Computed values

compound & symmetry & system & method & volume [Å3/atom] & lab value \\
\hline
rhombohedral Cs$_2$NaTiF$_6$ & R$\bar{3}$m, no. 166 & - & PBE & 19 & Cs2NaTiF6 (P-3m1): volume 17.47 Å³/atom (diffraction) \\
monoclinic SrIrO$_3$ & - & - & r2SCAN & 13 & - \\
double perovskite La2CoFeO6 & P21/c & - & r2SCAN & 12 & - \\
trigonal Sr$_5$Pb$_2$S$_2$I$_{10}$ & P3m1, no. 156 & - & r²SCAN+rVV10 & 40 & - \\
RbPt4Sb2 & C2/m & - & r²SCAN+rVV10 & 23 & - \\
hexagonal Zr$_3$CdAl$_3$ & P$\bar{6}$m2, no. 187 & non-spin-polarized & r2SCAN & 19 & - \\
hexagonal YRh$_3$B$_2$ & P6/mmm, no. 191 & - & r2SCAN & 13 & - \\
tetragonal copper silver selenide (AgCuSe) & P4/nmm, no. 129 & - & r²SCAN+rVV10 & 17 & AgCuSe (Pmmn): volume 17.57 Å³/atom (diffraction) \\